At the r2SCAN level, Ba2CuWO6 (space group I4/mmm) shows a calculated minimum direct band gap of 1.44 eV.

According to r2SCAN, NaInF4 (space group I41/amd) has a formation energy of -2.90 eV atom⁻¹.

According to r2SCAN, tetragonal GdReO4Br2 (space group I-4m2) has a calculated minimum direct band gap of 2.74 eV.

At the PBE level, NaGaTi2O6 (space group Amm2) (compare: mixture) shows a DFT-PBE atomic volume of 12.59 Å^3/atom and an energy of formation calculated with the PBE functional of -2.537 eV atom⁻¹.

According to r2SCAN+U, monoclinic In4VF7 (space group Cm) has a formation energy of -2.25 eV atom⁻¹.

In the lab, AgErTe2 (P3m1) shows a density of 7.8 g/cm³ (trigonal, CuScS2 type, single crystal, X-ray). According to r2SCAN+rVV10, AgErTe2 (space group P3m1) has a calculated density of 7.12 g cm⁻³ and an energy relative to competing phases of 35 meV atom⁻¹.

At the r2SCAN+rVV10 level, tetragonal Be4MnN4Cl (space group I-4) shows a magnetization M of 0.20 μB per atom.

At the r2SCAN level, rhombohedral Sr2Zn2SnN4 (space group R-3m) shows a calculated band gap of 0.89 eV.

According to HSE06, cubic Li7VN4 (space group P-43m) has a calculated band gap of 3.74 eV.

According to r2SCAN+rVV10, hexagonal BaBeSi (space group P6_3/mmc) has a calculated band gap of 0.00 eV.

According to r2SCAN, Ba3Er2O6 (space group R-3c) has a volume per atom of 17.6 Å^3/atom.

At the r2SCAN+U level, La2FeScO6 (space group R-3) shows a magnetization M of 0.00 μB per atom.

At the PBEsol level, rhombohedral Li7N2F (space group R3m) shows a volume per atom of 9.3 Å^3/atom.

When LiGaS2 (Pna21) is measured, the band gap is 4.15 eV (orthorhombic Pna21, single crystal, optical absorption). At the HSE06 level, orthorhombic LiGaS2 (space group Pna2_1) shows a calculated band gap of 4.31 eV.

According to HSE06, orthorhombic Cs2Pt3S4 (space group Fmmm) has a magnetization M of 0.00 μB per atom.

At the r2SCAN level, monoclinic Tl2CN2 (space group C2/m) shows a formation energy of 0.07 eV atom⁻¹.

At the PBE level, trigonal LaCoTeO6 (space group P-31c) shows a magnetization M of 0.00 μB per atom.

According to r2SCAN, monoclinic Sr3MoO6 (space group P2_1/c) has a calculated minimum direct band gap of 2.87 eV.

According to r2SCAN+rVV10, rhombohedral KLi4BiI2 (space group R3m) has a magnetization M of 0.00 μB per atom.

According to r2SCAN+rVV10, Cs2GeS3 (space group C2/m) has a volume per atom of 33.4 Å^3/atom.

At the r2SCAN level, GdTe2 (space group Immm) shows a magnetization M of 0.00 μB per atom.

According to r2SCAN, orthorhombic YFe7Al5 (space group Imm2) has a largest atomic magnetic moment of 2.77 μ_B, a saturation magnetization of 0.96 T, a spin polarization ratio at the Fermi energy (absolute value) of 7 % and an energy change from FM to the most stable non-FM ordering of 64 meV per magnetic atom.

According to r2SCAN, BeSiN2 (space group P3m1) has a magnetization M of 0.00 μB per atom.

As measured, BiSCl (Pnma) has a formation enthalpy of -208 kJ/mol, or -0.717 eV per atom (give or take 0.023, at 298 K, from decomposition pressures). According to PBE, orthorhombic BiSCl (space group Pnma) has a formation energy of -0.68 eV atom⁻¹.